Computed values

Ni3Au3Sn2 (Pmm2, #25) / PBEsol / mean atomic volume: 15.6 Å^3/atom
Ti2Mo2CN (I-4m2) / PBEsol / mean atomic volume: 12.4 Å^3/atom
NiIn4 (I4/mmm, #139) / PBEsol / mean atomic volume: 21.1 Å^3/atom
MoSi2-type Au2Al (I4/mmm), at 12 GPa / SevenNet-0 (machine-learned potential) (remark: without LO-TO splitting) / top zone-centre optical mode: 217 1/cm
NaPb2S6I (Fm-3m, #225) / r²SCAN / DOS near EF (about ±0.2 eV): 0.733 states/eV per atom
Lu3AsSe3 (R3m, #160) / PBEsol / computed band gap: 0.50 eV
diboron trioxide (B2O3) (R-3c, #167) / r2SCAN+rVV10 / mean atomic volume: 9.6 Å^3/atom; vs experiment: B2O3 (P3121): volume = 9.05 Å³/atom (diffraction)
Ga3Al2P2Sb3 (Cm) / PET-OMat-S (machine-learned potential) / lowest Γ-point phonon frequency excluding acoustic modes (imaginary reported as negative): 51.72 1/cm
ZrNbO4 (R-3m, #166) / LDA / DOS near EF (about ±0.2 eV): 0.910 states/eV per atom
Hg5S3SeTe (R3m, #160) / Stillinger-Weber (force field) / bulk elastic modulus: 58 GPa
Si2GeC (Cm, #8) / PBE+D3 / DOS near EF (about ±0.2 eV): 0.121 states/eV per atom
Co4GaBi (P-6m2) / SevenNet-0 (machine-learned potential) / enthalpy of formation: 0.23 eV atom⁻¹
TiF3, sheet / HSE06 (remark: doubtful: this k-mesh is coarse for a metal) / IP: 6.81 eV
LaAsIn2O6 (P-3m1) / WC (remark: doubtful: it includes the strain energy of another functional's geometry) / enthalpy of formation: -1.81 eV atom⁻¹
ZnBi2SnO6 (R3) / r²SCAN / effective mass of electrons: 0.98 m_e
GaAlB2N4 (P3m1, #156) / PET-MAD-S 1.6 (machine-learned potential) / enthalpy of formation: -0.87 eV atom⁻¹
cubic strontium titanium trioxide (Pm-3m, #221), -0.8% [110] uniaxial strain / HSE06 / computed band gap: 3.26 eV; vs experiment: unstrained SrTiO3 (Pm-3m): band gap = 3.2 eV (bulk)
Ta3SbSe16I2 (F222) / PBEsol / D_calc: 6.046 g cm⁻³ / mean nearest-neighbor separation: 2.538 Å / cell length a: 13.23 Å / b lattice parameter: 13.28 Å / cell length c: 13.64 Å / average nearest-neighbor distance at the 8-coordinate Sb site: 2.906 Å
AuBe5-type ZrNi5 (F-43m, #216), -0.8% biaxial strain parallel to (111) / PBE / mean atomic volume: 12.4 Å^3/atom
ReSSe (R3m, #160) / optB88-vdW / mean atomic volume: 19.4 Å^3/atom
TbAu2In (Fm-3m, #225) / MACE-MPA-0 (machine-learned potential) / mean atomic volume: 21.6 Å^3/atom; vs experiment: volume = 20.65 Å³/atom (diffraction)
TaAlF5 (Immm, #71) / PBE+D3(BJ) / D_calc: 5.306 g cm⁻³ / mean nearest-neighbor separation: 1.835 Å / cell length a: 3.393 Å / b lattice parameter: 7.153 Å / cell length c: 7.812 Å / average nearest-neighbor distance at the 2-coordinate Al site: 1.696 Å
cubic perovskite potassium metaniobate / GW (G₀W₀@PBE) / computed lowest direct bandgap: 2.988 eV
Zr2GeSiO8 (I-4), -1% uniaxial strain along [100] / LDA / strain-induced change in total energy: 1.036 meV/atom / stress along the uniaxial loading direction (positive for tension): -3.054 GPa